DFT results

With PBE+D3(BJ), we obtain for VBrCl (space group Cm) (at 1 GPa) a maximum distance from Cl to its first-shell neighbors of 2.469 Å and a (V − V0)/V0 of -3.744 %.

With rigid-ion Morse (force field), we obtain for Mg5ZnO6 (space group P31m) (+3% biaxial strain in the (10-10) plane, other dimensions held) a strain energy Es of 16.32 meV per atom and a mean in-plane stress σ∥ (positive = tensile) of 6.866 GPa.

Calculations on a sheet of NaGaI4 (on the lattice of NaAlI4) with PBEsol yield an electron affinity (EA) of 5.0 eV.

Calculations on intermetallic PtCuAl5 (space group Cm) with LAK (remark: doubtful: it includes the strain energy of another functional's geometry) yield a formation energy from the elements of -0.3 eV/atom.

With MACE-MPA-0 (machine-learned potential), we obtain for In4PAs2Sb (space group Pm) a volume per atom of 30 Å³ per atom.

With r2SCAN, we obtain for hafnium vanadium platinum silicide (Hf2VPtSi4) (space group Pm) (+2% uniaxial deformation along [100]) a DOS within ~0.2 eV of EF of 0.463 states/eV per atom, a strain energy Es of 2.637 meV per atom and a uniaxial stress (tension positive) of 2.598 GPa.

Calculations on CuInGeS4 (space group I-4) (+2.4% biaxial strain in the (001) plane) with PBEsol (remark: doubtful) yield a harmonic average of the effective mass of holes over crystal directions of 1.212 mₑ.

Calculations on intermetallic TlGaBi2 (space group P4/mmm) (+1.6% uniaxial deformation along [100]) with PBEsol yield a DOS within ~0.2 eV of EF of 0.457 states/eV per atom and a uniaxial stress (tension positive) of -0.172 GPa.

Calculations on intermetallic Au3Cd (space group Pm-3m) (P = 12 GPa) with SCAN (remark: without LO-TO splitting) yield a highest Γ-point phonon frequency of 176 cm^-1.

With PBE, we obtain for SnGeSi2O8 (space group Pm) a harmonic average of the effective mass of holes over crystal directions of 1.457 mₑ.

With PBE, we obtain for Hf2N2O (space group Imm2) a compression modulus of 72 GPa.

Calculations on Tl3ClBr2 (space group P-6m2) with PBEsol (remark: doubtful: it includes the strain energy of another functional's geometry) yield a formation energy from the elements of -0.9 eV/atom.

With PBE+D3, we obtain for Au2O2Se (space group I4/mmm) a computed bandgap of 0.0 eV.

With PBEsol, we obtain for intermetallic Ru2IrNi2Al5 (space group P4mm) (ε_biax = +2.25% in the (001) plane, all other strains zero) a mean distance to the closest neighbouring atom of 2.557 Å, a smallest first-neighbour distance of aluminum of 2.516 Å and a maximum distance from Al to its first-shell neighbors of 3.035 Å.

With PBE+U, we obtain for PZT 50/50 (space group P4mm) (remark: doubtful: it includes the strain energy of another functional's geometry) a relative energy vs. the Pmm2 polymorph of -6.60 meV per atom.

Calculations on Sn3HfS7Se (space group Pm) (+2% uniaxial deformation along [100]) with optB88-vdW yield a volume per atom of 24 Å³ per atom.

Calculations on lead zinc nitride (Pb2ZnN2) (space group I4/mmm) with MACE-MPA-0 (machine-learned potential) yield a volume per atom of 19 Å³ per atom.

Calculations on barium titanium tin oxide (Ba2TiSnO6) (space group Amm2) with GLLB-SC yield a computed minimum direct band gap of 4.747 eV.

With rSCAN, we obtain for a 2D slab of tantalum tin selenide (Ta3SnSe8) a DOS within ~0.2 eV of EF of 0.428 states/eV per atom.

Measurements on LaAlO3 (perovskite, R-3c) find a band gap of 5.6 eV. With B3LYP, we obtain for LaAlO3 (space group P3m1) a computed bandgap of 4.4 eV.

Calculations on IrCo2NiAl4 (space group Pmmm) (-1.5% biaxial strain in the (001) plane) with r2SCAN (remark: doubtful) yield a strain energy Es of 5.031 meV per atom and a mean in-plane stress σ∥ (positive = tensile) of -4.235 GPa.

Experiment gives unstrained ZnGeN2 (Pna21) a volume of 11.40 Å³/atom (diffraction). With MACE-MPA-0 (machine-learned potential), we obtain for beta-NaFeO2-type zinc germanium nitride ((001) in-plane biaxial strain of -2%) a volume per atom of 11 Å³ per atom.

With r2SCAN, we obtain for GeSiO4 (space group P2) (-1% uniaxial deformation along [001]) a lattice parameter a of 5.537 Å, a b-axis lattice constant of 4.963 Å, a lattice constant c of 8.506 Å, a mass per unit volume of 3.510 g/cm3, a mean distance to the closest neighbouring atom of 1.651 Å and a smallest first-neighbour distance of oxygen of 1.616 Å.

Calculations on tantalum silicide (TaSi) (space group P63/mmc) (P = 1.5 GPa) with LDA yield a lattice parameter a of 4.320 Å, a lattice constant c of 4.912 Å, a mass per unit volume of 8.745 g/cm3, a mean distance to the closest neighbouring atom of 2.456 Å, a smallest first-neighbour distance of silicon of 2.456 Å and a maximum distance from Si to its first-shell neighbors of 2.494 Å.

As measured, unstrained Li3N (P6/mmm) has a volume of 11.36 Å³/atom (diffraction). With r2SCAN, we obtain for alpha-lithium nitride ((0001) in-plane biaxial strain of +1%) a volume per atom of 11 Å³ per atom.

With PET-OMAD-S (machine-learned potential), we obtain for titanium molybdenum nitride (TiMoN) (space group I-4m2) a compression modulus of 220 GPa.

When SiO2 (P41212) is measured, the shear modulus is 39.1 GPa (Hill average of Brillouin-scattering elastic constants), the Young's modulus is 65 GPa (low cristobalite, 296 K) and the Poisson's ratio is -0.166 (low cristobalite). When SiO2 (amorphous) is measured, the longitudinal speed of sound is 5968 m/s (293 K). Calculations on alpha-cristobalite silica with PBE+D3(BJ) yield a Voigt–Reuss–Hill shear modulus of 40.86 GPa, a polycrystalline Young's modulus (Hill) of 82.02 GPa, a relative energy vs. the P3221 polymorph of 18.67 meV per atom, a ν (Hill average) of 0.004 and an aggregate compressional wave velocity VP of 5.661 km/s.

With PBEsol, we obtain for lead scandium niobate (space group Amm2) a formation energy from the elements of -2.4 eV/atom.

Calculations on V2H (space group I41/amd) (-2% biaxial strain in the (001) plane) with MACE-MPA-0 (machine-learned potential) yield a strain energy Es of 6.688 meV per atom and a mean in-plane stress σ∥ (positive = tensile) of -5.417 GPa.

Calculations on magnesium zinc telluride (MgZnTe2) (space group R3m) with PBE yield a formation energy from the elements of -0.7 eV/atom.

Calculations on hafnium tin sulfide (HfSnS4) (space group Cmmm) ((001) in-plane biaxial strain of -2.4%) with PBEsol yield a DOS within ~0.2 eV of EF of 0.098 states/eV per atom, a strain energy Es of 10.81 meV per atom and a mean in-plane stress σ∥ (positive = tensile) of -3.173 GPa.

Calculations on InAgBr2I2 (space group P2/m) with PBE+D3(BJ) yield a mean bond length between the Ag site and its 6 nearest neighbours of 2.917 Å.